DFT results

CaPt2Zn4 (P4_2/mnm); DFT (r2SCAN); net spin moment 0.00 μB/atom
breyite (CaSiO3) (P-1); hybrid DFT (HSE06); heat of formation -3.12 eV per atom [measured: formation enthalpy = -1630 kJ/mol (wollastonite, 298 K, derived from reaction equilibria, phase equilibrium experiments)]
TiNiP (Pnma); DFT (r2SCAN); theoretical energy gap 0.00 eV
Ni5Pd7 (C2/m), (001) surface; DFT (r2SCAN) (remark: on the second side of (001), next to Ni and Pd); E_FS(H2O dissociation, adjacent fragments, r²SCAN) -0.70 eV
GaP; a search for surface states (r²SCAN); theoretical band gap of the surface at the semilocal level 1.32 eV
Ga4As3P (P-43m); DD-RSH-CAM with spin-orbit coupling; theoretical energy gap 1.70 eV [measured: Ga4As3P (alloy, F-43m): band gap = 1.72 eV (film, photoluminescence)]
NaGaBr4 (Pnma); r²SCAN+rVV10; volume per atom 30.9 Å³/atom
Gd3WO6(BO3) (P63); hybrid DFT (HSE06); theoretical minimum direct band gap 4.90 eV; theoretical band-gap energy (incl. SOC) 4.78 eV